First-principles data

Calculations on Ru2Ge [P-62m] with MACE-MPA-0 (machine-learned potential) yield a mean atomic volume of 14.6 Å³/atom.
With GW (G0W0@r2SCAN), we obtain for O$_{6}$TeY$_{2}$ [I-42m] a calculated lowest direct band-gap energy E$_{dir}$ of 5.073 eV.
Calculations on CdGeP$_{2}$ [P-4m2] with BLYP yield a mean atomic volume of 25.1 Å³/atom. When CdGeP2 (I-42d) is measured, the volume is 22.15 Å³/atom (diffraction).
Calculations on MnCo4Pd [P2/m] with GGA-PBEsol yield a calculated bandgap energy of 0.00 eV.
With r²SCAN, we obtain for BeLi$_{2}$Si [F-43m] a directional harmonic mean hole mass ⟨1/m$_{h}$*⟩⁻¹ of 0.111 m₀.
With CHGNet 0.3.0 (machine-learned potential), we obtain for CrO$_{6}$S [P4/mmm] an elastic stiffness c44 of 17.65 GPa and a ν$_{H}$ of 0.265.
With PET-OMat-S (machine-learned potential), we obtain for CoFe$_{2}$Si [Fm-3m] a mean atomic volume of 10.9 Å³/atom.
With PET-OMAD-S (machine-learned potential), we obtain for Ba$_{4}$I$_{5}$P [Immm] a minimum optical phonon frequency ω$_{min}$ at the Γ point (imaginary modes negative) of 12.05 cm-1.
With GGA-PBEsol, we obtain for Au$_{3}$BiIn [P3m1] (+2% equibiaxial strain in (0001)) a calculated bandgap energy of 0.00 eV.
With HSE, we obtain for PdTa$_{4}$ [I4/m] (pressurized to 10 GPa) a calculated bandgap energy of 0.00 eV.
With r²SCAN, we obtain for Al$_{2}$GaN$_{3}$ [Imm2] an energy at which optical absorption first reaches 10 per micrometre of 4.943 eV, a power reflection coefficient at 589 nm of 13.84 %, a n(589 nm) of 2.185, an extinction coefficient at 589 nm of 0.000, a n(193 nm) of 2.920 and an extinction coefficient at 193 nm of 0.669. Experimentally, Al2GaN3 (alloy, P63mc) has a refractive index of 2.211 (film, along c, prism coupling at 632.8 nm).
With r²SCAN, we obtain for trigonal BaSi$_{2}$ [P-3m1] (+1.5% equibiaxial strain in (11-20)) an average DOS within approximately ±0.2 eV of the Fermi level of 0.267 states/eV per atom, an average Fermi velocity of 5.641 10⁵ m/s, an E$_{strained}$ − E$_{unstrained}$ of 3.637 meV per atom and a mean biaxial stress (tension positive) of 1.639 GPa.
With GGA-PBEsol, we obtain for CsMgBiBr6 [P-31c] an enthalpy of formation of -1.40 eV atom⁻¹.
With GGA-PBEsol, we obtain for Co$_{3}$Fe$_{3}$Pt$_{2}$ [Pmm2] an average DOS within approximately ±0.2 eV of the Fermi level of 0.973 states/eV per atom, a spin polarization around the Fermi energy of -59.23 % and a maximum local spin moment of 2.804 μB.
With HSE, we obtain for MgHg2ZnTe4 [P-4m2] (on the lattice of CdHg2ZnTe4) a bulk modulus B of 39 GPa.
Calculations on PbSe$_{3}$SnZn [P2$_{1}$/m] with HSE yield a calculated bandgap energy of 1.28 eV.
With GGA-PBEsol, we obtain for FeMnNi$_{5}$Pt [Amm2] (+2% uniaxial strain parallel to [100]) a total magnetic moment per atom of 1.20 μB/atom.
Calculations on AgAl$_{4}$Cu$_{2}$Ir [P3m1] (+0.8% uniaxial strain parallel to [0001]) with r²SCAN yield an average DOS within approximately ±0.2 eV of the Fermi level of 0.220 states/eV per atom, an E$_{strained}$ − E$_{unstrained}$ of 0.718 meV per atom and a uniaxial stress σ (positive in tension) of 1.892 GPa.
With TM, we obtain for FePb [P6/mmm] a total magnetic moment per atom of 1.15 μB/atom.
With PBEsol+DMFT, we obtain for zincblende MnTe (+1.5% equibiaxial strain in (111)) a maximum long-time d-shell magnetic moment in the paramagnetic phase of 4.274 μB and a max. instantaneous d moment of 4.330 μB.
Calculations on AsH$_{4}$O$_{8}$PRb$_{2}$ [C2] with MACE-MPA-0 (machine-learned potential) yield a minimum optical phonon frequency ω$_{min}$ at the Γ point (imaginary modes negative) of 55.82 cm-1.
Calculations on montroydite (HgO) (-1.6% uniaxial strain parallel to [010]) with LDA (VWN) yield a calculated lowest direct band-gap energy E$_{dir}$ of 1.405 eV.
Calculations on Li$_{2}$SeTa$_{2}$Te$_{3}$ [P3m1] with GGA-PBEsol yield a bulk modulus B of 60 GPa.
Calculations on MoS$_{4}$Sr [I4$_{1}$/amd] (+1.5% equibiaxial strain in (001)) with vdW-DF-cx yield a m$_{e}$* of 0.58 m₀.